DFT results

CoTe2 (space group P-3m1), sheet, 1 layer by PBE+D2 -> work function Φ 4.87 eV
geversite (platinum diantimonide), (001) surface plane, 9.7 Å thick film by r²SCAN -> work function Φ 4.75 eV
CuAl2-type Ta2Ni (101) surface, 5.6 Å thick film by PBE -> work function Φ 3.68 eV
TaSn3Se8 (space group C2/m), sheet, 2 layers by r2SCAN+D3(BJ) -> work function Φ 5.57 eV
Zr3SnS8 (space group P-3m1), sheet, 2 layers by PBE+D3(BJ) -> work function Φ 6.51 eV
α-tungsten (110) surface, 6.7 Å thick film by r²SCAN -> work function Φ 4.88 eV [experiment: work function = 5.219 eV (single crystal, (110) face, thermionic emission)]
Co1 O1 S1 (space group P3m1, #156), ultrathin sheet, thickness 1 layer by PBEsol (remark: doubtful) -> work function Φ 5.28 eV
C1 Si5 (100) surface (space group Imm2, #44), 7.1 Å thick film by PBEsol -> work function Φ 4.94 eV
PbO-type iron telluride, ultrathin sheet, thickness 1 layer by rev-vdW-DF2 -> work function Φ 4.43 eV [experiment: FeTe (P4/nmm): work function = 4.43 eV (film, 10 layers, (001) face, UPS)]
Heusler LuCu2In (110) surface (space group Fm-3m, #225), 9.1 Å thick film by PBE+D3(BJ) -> work function Φ 3.77 eV
pyrite-type copper disulfide (001) surface, 11.5 Å thick film by r2SCAN+D3(BJ) -> work function Φ 5.23 eV
Hf1 Se1 Te1, P_Se center in a sheet, substituted fraction x = 1/12 by PBEsol -> work function Φ 4.95 eV
Ga3Sn (space group Cm), (010) surface, 10.5 Å film by PBE+D3(BJ) -> work function Φ 3.99 eV
alpha-Ti (space group P63/mmc), (0001) surface, 15.8 Å film by PBE -> work function Φ 4.49 eV [experiment: work function = 4.45 eV (hcp, (0001) face)]
Ag1 Cu2 Sn1 (010) surface (space group P2_1/m, #11), 9.0 Å thick film by PBE+D3(BJ) -> work function Φ 4.47 eV
Co1 Ge1 Ni1 Si3, (11-20) thin film, thickness of about 8 Å, with substitution of the outermost Co by Pt by r²SCAN -> work function Φ 4.83 eV
Hf1 Mo1 P2 (010) surface (space group Imm2, #44), 6.8 Å thick film by PBEsol -> work function Φ 4.69 eV
Al3 Cu2, (0001) thin film, thickness of about 10 Å, with substitution of the outermost Al by Ir by PBE -> work function Φ 4.77 eV
Se6 Ta1 Ti2 (space group C2/m, #12), ultrathin sheet, thickness 1 layer by r2SCAN+rVV10 -> work function Φ 5.16 eV
Mo (molybdenum) (space group Im-3m, #229), (111) surface plane, 3.6 Å thick film by PBEsol -> work function Φ 4.18 eV [experiment: work function = 4.36 eV (bcc, single crystal, (111) face)]
Mo1 Te4 Ti1 (space group Pmn2_1, #31), ultrathin sheet, thickness 1 layer by r2SCAN+D3(BJ) (remark: doubtful) -> work function Φ 5.13 eV
CrFe2Al (space group Fm-3m), (110) surface, 4.0 Å film by PBE (remark: doubtful) -> work function Φ 4.50 eV
half-Heusler YAuSn (110) surface (space group F-43m, #216), 11.7 Å thick film by r²SCAN -> work function Φ 3.92 eV
Heusler MnNi2Sn (110) surface, 8.4 Å thick film by r²SCAN -> work function Φ 4.47 eV
C (carbon), B_C center in a sheet, substituted fraction x = 1/32 by PBE+D3(BJ) -> work function Φ 5.28 eV
TiIrO4 (space group I-4m2), (100) surface, 7.7 Å film by PBE -> work function Φ 5.84 eV
C2 Si1 Ta1 (11-20) surface (space group R3m, #160), 9.6 Å thick film by r²SCAN -> work function Φ 4.00 eV
Mn3 Sn1 (0001) surface (space group P6_3/mmc, #194), 4.2 Å thick film by PBEsol -> work function Φ 4.52 eV
Mo1 N1 Ti1 (110) surface (space group Imma, #74), 7.4 Å thick film by LDA -> work function Φ 3.25 eV
NbC (niobium carbide) (space group F-43m, #216), (110) surface plane, 6.8 Å thick film by PBE -> work function Φ 3.93 eV [experiment: NbC (Fm-3m): work function = 3.8 eV]
pilsenite (Bi4Te3) (space group R-3m), (11-20) surface, 11.1 Å film by PBE+D3 -> work function Φ 4.18 eV
C1 Mo1 V1 (100) surface (space group I-4m2, #119), 8.3 Å thick film by PBEsol -> work function Φ 4.36 eV